DFT results

Crystal, Space group, Case, measured, Functional, Result
RbYbO₂, R3̄m, -, volume = 16.15 Å³/atom (diffraction), r2SCAN, volume 16 Å³/atom
CsMnOsO₆, P3̄1m, -, -, PBEsol, net moment 0.2 μB/atom
C₅H₄N₂O₃S₂, P1̄, at 1.5 GPa, "C5H4N2O3S2 (P-1) at ambient pressure: volume = 11.38 Å³/atom (293 K, diffraction)", r2SCAN+D3(BJ), volume 10 Å³/atom
Ge2SiN4, I-42d, +1% uniaxial strain along [001], -, HSE06, calculated band gap 4.3 eV